First-principles data

C₄H₇BrINTe₂ (space group #9), -1% strain applied along the [001] axis
functional: GGA-PBEsol
mean atomic volume: 15.8 Å³/atom

HfMo₂Se₂Te₄ (space group #156)
functional: rVV10
mean atomic volume: 26.9 Å³/atom

C₉H₆FNO₃S (space group #2)
functional: HSE06+D3
mean atomic volume: 10.8 Å³/atom
expt.: volume = 11.53 Å³/atom (298 K, diffraction)

CoPt6Fe5 (space group Cmmm), at 10 GPa
functional: EAM (force field)
mean atomic volume: 12.3 Å³/atom

LaAuCu2 (space group R3m)
functional: r2SCAN meta-GGA
mean atomic volume: 20.2 Å³/atom

wurtzite GaP, at a pressure of 6 GPa
functional: r2SCAN meta-GGA
mean atomic volume: 19.1 Å³/atom
expt.: GaP (F-43m) at ambient pressure: volume = 20.24 Å³/atom (diffraction)

IrCo₄Ag (space group #156)
functional: GGA-PBEsol
mean atomic volume: 12.3 Å³/atom

Mo3PtB4 (space group Pmmm), +1% uniaxial strain along [100]
functional: GGA-PBEsol
mean atomic volume: 10.3 Å³/atom

Na₄CuBr₅ (space group #160)
functional: PET-MAD-S 1.6 (machine-learned potential)
mean atomic volume: 31.5 Å³/atom

Ca3Cu2O4Cl2 (space group I4/mmm), +1% biaxial strain in the (100) plane
functional: PET-OMat-S (machine-learned potential)
mean atomic volume: 15.1 Å³/atom

ordered PbS₀.₅Te₀.₅ (space group #70), atomic ordering with I4̄m2 symmetry
functional: GGA-PBEsol
remark: doubtful: it relaxed to a cell whose proportions differ from the given one's by over 8%
mean atomic volume: 29.8 Å³/atom

HP1-SiS₂
functional: vdW-DF-C09
mean atomic volume: 22.0 Å³/atom
expt.: SiS2 (I-42d): volume = 21.34 Å³/atom (diffraction)

ordered Y₃Ru₂Zn₀.₅Cd₀.₅ (space group #123)
functional: r2SCAN meta-GGA
mean atomic volume: 21.2 Å³/atom

TaAg₃ (space group #221)
functional: r2SCAN meta-GGA
mean atomic volume: 17.6 Å³/atom

ZrPt₆Cu (space group #123), at a pressure of 8 GPa
functional: EAM (force field)
mean atomic volume: 14.9 Å³/atom

SnGe₂ (space group #20)
functional: SevenNet-0 (machine-learned potential)
mean atomic volume: 24.1 Å³/atom

Al₄ZrGeS₁₀ (space group #38)
functional: SevenNet-0 (machine-learned potential)
mean atomic volume: 21.3 Å³/atom

TiVIr6 (space group P-6m2)
functional: HSE06 hybrid DFT
mean atomic volume: 13.8 Å³/atom

Ti₇W₆O₃₀ (space group #143)
functional: HSE06 hybrid DFT
mean atomic volume: 12.4 Å³/atom

VBr2I (space group Ama2), spins parallel
functional: vdW-DF2
mean atomic volume: 33.4 Å³/atom

Ti₂Rh₂Co₂ZnAl (space group #99)
functional: GGA-PBEsol
mean atomic volume: 12.8 Å³/atom

ordered Ta₀.₂₅Nb₀.₇₅N (space group #25)
functional: PET-OMat-S (machine-learned potential)
mean atomic volume: 10.9 Å³/atom

Cs₂PdHgBr₆ (space group #139)
functional: r2SCAN meta-GGA
mean atomic volume: 34.8 Å³/atom

ZrPbTe₄ (space group #36), at a pressure of 1.5 GPa
functional: rev-vdW-DF2
mean atomic volume: 30.7 Å³/atom